Computed values

## Pd7Ga3 in C2/m, -1% biaxial strain in the (001) plane
r2SCAN results
electronic density of states near the Fermi level (within about 0.2 eV): 0.269 states/eV per atom
energy relative to the unstrained structure: 2.158 meV atom⁻¹
average in-plane normal stress (+ tensile, − compressive): -2.428 GPa

## RuPd2Ni3Si3 in Amm2
PBEsol results
electronic density of states near the Fermi level (within about 0.2 eV): 0.463 states/eV per atom

## PtPd2NiGe2 in P-4m2
LAK results
electronic density of states near the Fermi level (within about 0.2 eV): 0.174 states/eV per atom

## In3N2As in Imm2
PBE results
electronic density of states near the Fermi level (within about 0.2 eV): 0.089 states/eV per atom

## CoPd in P4/mmm, -1% biaxial strain in the (001) plane
PBEsol results
electronic density of states near the Fermi level (within about 0.2 eV): 1.151 states/eV per atom
Fermi velocity averaged over the Fermi surface: 3.534 10⁵ m/s
near-EF spin polarization: -72.68 %
maximum local spin moment: 1.865 μB
energy relative to the unstrained structure: 2.398 meV atom⁻¹
average in-plane normal stress (+ tensile, − compressive): -3.162 GPa
observed: unstrained Co0.5Pd0.5 (alloy, Fm-3m): ordered moment 1.97 μB (for Co, magnetic diffuse neutron scattering)

## RhCo3Pt in R3m, -0.8% biaxial strain in the (0001) plane
PBEsol results
electronic density of states near the Fermi level (within about 0.2 eV): 1.270 states/eV per atom
near-EF spin polarization: -30.57 %
maximum local spin moment: 1.747 μB
energy relative to the unstrained structure: 2.891 meV atom⁻¹
average in-plane normal stress (+ tensile, − compressive): -4.575 GPa

## FeCo2Ge in Fm-3m, on the lattice of FeCo2In
PBEsol results
remark: doubtful
electronic density of states near the Fermi level (within about 0.2 eV): 0.533 states/eV per atom
near-EF spin polarization: -24.84 %

## K2PbCuCl6 in Fm-3m, on the lattice of K2PbCuBr6
r2SCAN results
remark: doubtful
electronic density of states near the Fermi level (within about 0.2 eV): 0.339 states/eV per atom

## Rb2PbCuBr6 in Fm-3m
r²SCAN+rVV10 results
remark: doubtful
electronic density of states near the Fermi level (within about 0.2 eV): 0.207 states/eV per atom

## La3Al in Pm-3m
PBEsol results
electronic density of states near the Fermi level (within about 0.2 eV): 1.361 states/eV per atom
Fermi velocity averaged over the Fermi surface: 3.166 10⁵ m/s

## MnFeNi6 in P4/mmm
PBE results
electronic density of states near the Fermi level (within about 0.2 eV): 0.664 states/eV per atom
near-EF spin polarization: -38.88 %
maximum local spin moment: 3.462 μB

## CrTaNbC3 in P3m1
LDA results
electronic density of states near the Fermi level (within about 0.2 eV): 0.590 states/eV per atom
near-EF spin polarization: 38.55 %
maximum local spin moment: 1.270 μB

## Co3NiTe4 in P2/m, on the lattice of Co3PdTe4
PBE results
electronic density of states near the Fermi level (within about 0.2 eV): 0.881 states/eV per atom
near-EF spin polarization: -7.63 %
maximum local spin moment: 0.883 μB

## SrYCo4C4 in F222
PBEsol results
electronic density of states near the Fermi level (within about 0.2 eV): 0.687 states/eV per atom

## MnCo4 in R-3m
PBEsol results
remark: doubtful
electronic density of states near the Fermi level (within about 0.2 eV): 1.450 states/eV per atom
near-EF spin polarization: -20.18 %
maximum local spin moment: 1.491 μB

## ordered Pt3Sb0.5As0.5 in I4mm
r2SCAN results
remark: doubtful
electronic density of states near the Fermi level (within about 0.2 eV): 0.312 states/eV per atom

## MnPtNi2 in R-3m
r2SCAN results
remark: not the ground state
electronic density of states near the Fermi level (within about 0.2 eV): 0.812 states/eV per atom
Fermi velocity averaged over the Fermi surface: 3.694 10⁵ m/s
near-EF spin polarization: -57.42 %
maximum local spin moment: 3.534 μB

## tellurium in Pm-3m, +2.25% shear strain between [100] and [001]
LDA results
electronic density of states near the Fermi level (within about 0.2 eV): 0.536 states/eV per atom
Fermi velocity averaged over the Fermi surface: 16.27 10⁵ m/s
energy relative to the unstrained structure: -0.027 meV atom⁻¹
shear stress σs: 0.041 GPa

## Au3In2Ag in C2/m
PBEsol results
electronic density of states near the Fermi level (within about 0.2 eV): 0.253 states/eV per atom

## Mo6CuPt in Pm-3
PW91 results
electronic density of states near the Fermi level (within about 0.2 eV): 0.840 states/eV per atom

## TaMo2N3 in P-3m1, at 9 GPa
r2SCAN results
electronic density of states near the Fermi level (within about 0.2 eV): 0.534 states/eV per atom

## CoAu2Cu in C2/m
SCAN results
electronic density of states near the Fermi level (within about 0.2 eV): 0.416 states/eV per atom
Fermi velocity averaged over the Fermi surface: 6.432 10⁵ m/s
near-EF spin polarization: -37.69 %
maximum local spin moment: 1.833 μB

## Pb5Ga3 in Pmmm
PBE results
electronic density of states near the Fermi level (within about 0.2 eV): 0.478 states/eV per atom

## SrNbSbS6 in P312, -3% uniaxial strain along [0001]
r²SCAN+rVV10+SOC results
remark: doubtful
electronic density of states near the Fermi level (within about 0.2 eV): 0.066 states/eV per atom

## CsBa in C2/m, +1% uniaxial strain along [010], other dimensions held
PBEsol results
electronic density of states near the Fermi level (within about 0.2 eV): 1.443 states/eV per atom
energy relative to the unstrained structure: 0.089 meV atom⁻¹
applied uniaxial stress (σ > 0 for tension): 0.063 GPa

## niobium diantimonide in C2/m, -2.4% biaxial strain in the (010) plane
r2SCAN results
electronic density of states near the Fermi level (within about 0.2 eV): 0.149 states/eV per atom
energy relative to the unstrained structure: 19.67 meV atom⁻¹
average in-plane normal stress (+ tensile, − compressive): -5.779 GPa

## Ba2NbTiO6 in P4/mmm
PBEsol results
electronic density of states near the Fermi level (within about 0.2 eV): 0.203 states/eV per atom
G_VRH: 110.2 GPa
Hill-averaged Young's modulus: 274.9 GPa
VRH Poisson's ratio: 0.248
polycrystalline longitudinal elastic wave velocity vl: 7.104 km/s
vt (polycrystal): 4.113 km/s

## Sr2TiNbO6 in P4/mmm, -2.4% uniaxial strain along [001]
PBE results
electronic density of states near the Fermi level (within about 0.2 eV): 0.190 states/eV per atom

## FeS in Pnma
LDA (VWN) results
electronic density of states near the Fermi level (within about 0.2 eV): 0.728 states/eV per atom

## CuInSn2O6 in Pmm2
PBEsol results
electronic density of states near the Fermi level (within about 0.2 eV): 0.209 states/eV per atom
near-EF spin polarization: -74.07 %
maximum local spin moment: 0.169 μB

## NbRuCo in Imma, +2% biaxial strain in the (100) plane
r2SCAN results
electronic density of states near the Fermi level (within about 0.2 eV): 1.368 states/eV per atom
energy relative to the unstrained structure: 14.41 meV atom⁻¹
average in-plane normal stress (+ tensile, − compressive): 7.822 GPa

## Si2CGe in Pmn21
r2SCAN results
electronic density of states near the Fermi level (within about 0.2 eV): 0.162 states/eV per atom